DFT results

* A15 V3Ge (space group Pm-3n), +0.5% uniaxial strain along [110]: GGA-PBEsol mean atomic volume 13 Å³/atom [expt.: unstrained V3Ge (Pm-3n): volume 13.55 Å³/atom (diffraction)]
* Ti2Fe2Ir2AlGa (space group P-4m2): WC mean atomic volume 13 Å³/atom
* CuNi<sub>4</sub>Mo (space group #97): r²SCAN mean atomic volume 12 Å³/atom
* Sc<sub>2</sub>SrS<sub>3</sub>O (space group #36), (001) biaxial strain, ε = +1.5%: HSE mean atomic volume 20 Å³/atom